Computed values

Calculations on LaAgTe2 (P212121) with PBEsol yield a bulk modulus B of 41 GPa. With MACE-MPA-0 (machine-learned potential), we obtain for rhombohedral CrF$_6$Ge (R-3) a bulk modulus B of 23 GPa. Measurements on B2Mo (R-3m) find a bulk modulus of 299 GPa (powder, synchrotron XRD in a diamond anvil cell). Calculations on hexagonal B$_2$Mo (P6$_3$/mmc) with PBEsol yield a bulk modulus B of 316 GPa. With PBEsol, we obtain for orthorhombic GePtTe (Pmn2$_1$) a bulk modulus B of 118 GPa. Calculations on rhombohedral Al$_2$B$_6$Ga (R-3m) with PBEsol yield a bulk modulus B of 181 GPa. Calculations on tetragonal ordered InP$_{0.8}$As$_{0.2}$ (I-4m2) with PBEsol yield a bulk modulus B of 64 GPa. Calculations on Ta3NbMo2 (P4/mmm) with PBEsol yield a bulk modulus B of 224 GPa. Calculations on Y3ScPt4 (P4/mmm) with PBEsol yield a bulk modulus B of 129 GPa.